First-principles data

Compound & Space group & System & Method & Remark & Result & experimental value \\
\hline
WN & P3m1 & neutral W vacancy, 36-atom cell & GGA-PBEsol & - & electronic density of states near the Fermi level (within about 0.4 eV) 0.578 states/eV per atom & - \\
Fe₃Ga & - & (110)-cut slab, ca. 8 Å thick & revPBE & - & electronic density of states near the Fermi level (within about 0.2 eV) 0.913 states/eV per atom; degree of spin polarisation around EF -39.80 %; maximum spin magnetic moment on a single atom 2.546 μB & - \\
ordered MoTe₀.₅S₁.₅ & Cm & - & PBE0@PBE & - & calculated electronic band gap 1.68 eV & - \\
SrCaPCl & P4/mmm & (110) facet, 15.2 Å thick & HSE & - & E_vac − E_CBM 2.31 eV & - \\
ZrNbN₂ & P-6m2 & - & GGA-PBE & - & electronic density of states near the Fermi level (within about 0.4 eV) 0.372 states/eV per atom & - \\
Pd₃Ni₅ & Pm & point defect Co_Pd (next to 4 Ni and 8 Pd), 8.33% Co doping & optB88-vdW & - & electronic density of states near the Fermi level (within about 0.4 eV) 1.583 states/eV per atom; degree of spin polarisation around EF -66.80 %; total magnetic moment per cell 18.88 μB; maximum spin magnetic moment on a single atom 1.940 μB & - \\
Ge2Bi2Te5 & Cm & - & GGA-PBEsol & doubtful: the gap is so narrow that the bands may be inverted & direction-averaged hole mass mh (harmonic mean) 0.190 mₑ & - \\
ordered W₀.₅Mo₀.₅S₂ & - & neutral point defect V_S (next to 2 Mo and 1 W) in a sheet, 36 atoms/cell & GGA-PBE & - & E_vac − E_CBM 4.69 eV & - \\
wurtzite indium monoantimonide & - & (11-20) facet, 4.6 Å thick & PET-OMat-S+D3(BJ) (machine-learned potential) & - & specific surface energy 0.46 J m-2 & - \\
Au₅CuSn₆ & P-3m1 & - & SevenNet-l3i5 (machine-learned potential) & - & formation enthalpy -0.17 eV atom⁻¹ & - \\
ordered Ge₀.₅Si₂.₅N₄ & I-4 & point defect B_Si (site 1 of 2), 1 out of 10 & GGA-PBEsol & - & length of lattice vector a 6.440 Å; cell length c 6.498 Å; average distance from the dopant site to its 4 nearest neighbors 1.600 Å; relative change in volume per atom -2.571 % & - \\
zirconium(IV) oxide & Pca2₁ & (100) facet, 10.5 Å thick & HSE06@PBE & - & E_vac − E_CBM 3.08 eV & ZrO2 (phase not stated): electron affinity = 2.4 eV \\
CdInAlO₄ & R3m & (11-20) facet, 5.0 Å thick & GGA-PBEsol & doubtful: it includes the strain energy of another functional's geometry & specific surface energy 1.24 J m-2 & - \\
GeBiSbSe4 & - & Mg substituting for Sb in a sheet, 1 in 4 & GGA-PBEsol & - & length of lattice vector a 3.955 Å; thickness d from the bottommost to the topmost atom 10.43 Å; average distance from the dopant site to its 6 nearest neighbors 2.775 Å; change in the in-plane area per atom -1.729 % & - \\
dimanganese antimonide & P4/nmm & (100) facet, 3.9 Å thick & r²SCAN & not the ground state & magnetic moment 2.64 μB per atom & - \\
AlN & Fm-3m & (001) surface, 10.1 Å film & HSE06@PBE & - & calculated lowest direct band-gap energy E_dir 4.450 eV & AlN (F-43m): smallest direct gap = 5.93 eV (film, spectroscopic ellipsometry) \\
RhCoAl₂ & P4/mmm & (110) facet, 6.2 Å thick & GGA-PBE & - & specific surface energy 1.97 J m-2 & - \\
ordered Zr₀.₅Ti₀.₅O₂ & I-4m2 & (100) facet, 3.9 Å thick & HSE & - & calculated lowest direct band-gap energy E_dir 5.627 eV & bulk Zr0.5Ti0.5O2 (alloy, Pbcn): band gap = 3.65 eV (diffuse reflectance at room temperature) \\
Sc2TaNbO8 & C222 & - & MS2 & doubtful: it includes the strain energy of another functional's geometry & formation enthalpy -3.28 eV atom⁻¹ & - \\
copper germanium selenide & Cc & (010) facet, 17.9 Å thick & PET-MAD-S 1.6 (machine-learned potential) & - & specific surface energy 0.41 J m-2 & - \\
2H-plumbous iodide & P-3m1 & 2D sheet, thickness of 3 layers & PBE0@PBE & - & E_vac − E_CBM 3.35 eV & - \\
WMoC & Pna2₁ & (010) facet, 12.2 Å thick & optB88-vdW & - & vacuum work function 4.38 eV & - \\
PtCuSn₂ & P-3m1 & (10-10) facet, 14.2 Å thick & GGA-PBEsol & doubtful: it includes the strain energy of another functional's geometry & specific surface energy 1.04 J m-2 & - \\
Pd2InAs & Pmn21 & (100) surface, 7.1 Å film & WC & - & vacuum work function 4.61 eV & - \\
CdZnSeTe & R3m & Ag substituting for Zn, 1 in 7 & GGA-PBEsol & - & length of lattice vector a 4.284 Å; cell length c 21.14 Å; average distance from the dopant site to its 4 nearest neighbors 2.667 Å; relative change in volume per atom 0.528 % & - \\
niobium diboride & - & (11-20)-cut slab, ~9 Å thick, outermost Nb replaced by Hf & GGA-PBEsol & - & vacuum work function 4.49 eV & - \\
zinc-blende tin monocarbide & - & (110) facet, 9.0-Å-thick slab passivated with hydrogen & HSE06@PBE & - & ionization potential 4.97 eV & - \\
La2Au6SnSiAl2 & C2/m & - & GGA-PBEsol & - & electronic density of states near the Fermi level (within about 0.4 eV) 0.383 states/eV per atom & - \\
In₂GaPAs₂ & P3m1 & - & GGA-PBE & without LO-TO splitting & highest phonon wavenumber at q = 0 (without LO–TO splitting) 301 cm-1 & - \\
ordered Sr₀.₅Ca₀.₅Mg₂ & P6₃mc & - & PBE+D3(BJ) & doubtful: it includes the strain energy of another functional's geometry & formation energy referenced to the P63/mmc phases of CaMg₂ and SrMg₂ 2.547 meV per atom & - \\
rock-salt hafnium(III) nitride & - & (001) facet, 20.4 Å thick & GGA-PBE & - & electronic density of states near the Fermi level (within about 0.2 eV) 0.301 states/eV per atom & - \\
AuPd₃In & Cm & - & LAK & - & calculated electronic band gap 0.00 eV & - \\